Formula; Space group; System; Method; Remark; Electron affinity (EA) [eV]; experimental value
ordered InTe0.5S0.5(100); Pmn21; 8.4 Å thin film; PBE0@PBE; -; 4.0; -
w-boron nitride(11-20); -; 6.4 Å thin film; GGA-PBEsol; -; 3.0; BN (cubic, F-43m): electron affinity -0.3 eV
hafnium oxide(010); P21212; 7.7 Å thin film; HSEsol; -; 1.6; HfO2 (phase not stated): electron affinity 2.7 eV
Zn3SSe2; Cmc21; (100) surface, 11.7 Å film; LDA; -; 4.1; -
monoclinic zirconia(010); P21/c; 10.5 Å thin film; rev-vdW-DF2; -; 2.2; ZrO2 (phase not stated): electron affinity 2.07 eV
PtP2SnSe6; C2; sheet, 1L; rev-vdW-DF2; -; 4.6; -
magnesium oxide(110); -; 6.0 Å thin film; HSE06@PBE; -; 2.5; MgO (Fm-3m): electron affinity 0.85 eV
β-indium monoselenide; P63/mmc; sheet, 3-layer; PBE0@PBE; -; 4.2; InSe (layered, R3m): electron affinity 4.45 eV (few layers)
scheelite-type AgO4I(001); -; 8.8 Å thin film; r²SCAN; -; 6.6; -
CaLaAlO4; I4mm; (100) surface, 3.7 Å film; vdW-DF-C09; -; 1.0; -
PtSnS2Se2; C2/m; sheet, 2-layer; HSE06@PBE; -; 4.7; -
PdTeSe(11-20); P3m1; 3.9 Å thin film; rev-vdW-DF2; -; 4.4; -
TiZrHf2S8; -; sheet; GGA-PBE; -; 5.4; -
ordered MgSe0.4Te0.6(100); C2/m; 18.3 Å thin film; GGA-PBEsol; -; 4.1; -
Si3GeSn2(100); Imm2; H-terminated 8.2 Å slab; GGA-PBE; -; 3.4; -
ordered MoTe1.5S0.5; Cm; sheet, 2-layer; rev-vdW-DF2; doubtful; 3.9; -
gallium nitride(10-10); -; 11.0 Å thin film; GGA-PBEsol; -; 4.1; electron affinity 4.06 eV ((10-10) face, scanning tunnelling spectroscopy in vacuum)
YScInN3; -; (110) film, about 10 Å thick, with Ga for the outermost Y; GGA-PBE; -; 4.1; -
KNO3 phase IV; Pnma; (010) surface, 5.3 Å film; PBEsol+D3; -; 2.5; -
InCsI2(10-10); P-3m1; 17.9 Å thin film; GGA-PBE; -; 2.7; -
Bi3SbSe3Te3; Cm; sheet, 1L; PBE+D3(BJ); doubtful; 4.6; -
indium monosulfide; P63/mmc; sheet, 1L; PBE0@PBE; -; 3.9; -
SnSiS2Se2; -; sheet; GGA-PBE; doubtful; 5.9; -
ZrSiO4; I41/amd; (110) surface, 7.0 Å film; LDA; -; 3.9; -